Simulation summary

Within PBE+U, the barium ruthenium cobalt oxide Ba4RuCoO8 (Cmmm) is found to have a largest local spin magnetic moment μ_spin of 3.030 Bohr magnetons.
Within vdW-DF2, the indium chromium oxide InCrO3 (R3c) (biaxial ε∥ = -2%, (10-10) plane) is found to have a largest local spin magnetic moment μ_spin of 2.790 Bohr magnetons. Experimentally, InCrO3 (Pnma) has an ordered moment of 2.5 μB (for Cr, at 1.5 K, by neutron diffraction, on a polycrystal).
Within DFT (r2SCAN), manganese silicon nitride (Pna21) ((001)-plane biaxial strain: +3.6%, cell clamped out of plane) is found to have a largest local spin magnetic moment μ_spin of 3.906 Bohr magnetons.
CsFeTiO4 (Imm2) was studied in PBE+U, where its largest local spin magnetic moment μ_spin equals 4.170 Bohr magnetons.
Within PBE+U, Tl4NiF7 (F-43m) is found to have a largest local spin magnetic moment μ_spin of 1.770 Bohr magnetons.
MnBiO2F2 (C2/c) was studied in PBE+U, where its largest local spin magnetic moment μ_spin equals 3.880 Bohr magnetons.
Within HSEsol, an atomically thin sheet of FeMnSSe (remark: doubtful) is found to have a largest local spin magnetic moment μ_spin of 3.862 Bohr magnetons.
Within DFT (LDA), a sheet of Mn2AsPS6 (+6% biaxial strain in its plane) is found to have a largest local spin magnetic moment μ_spin of 3.689 Bohr magnetons.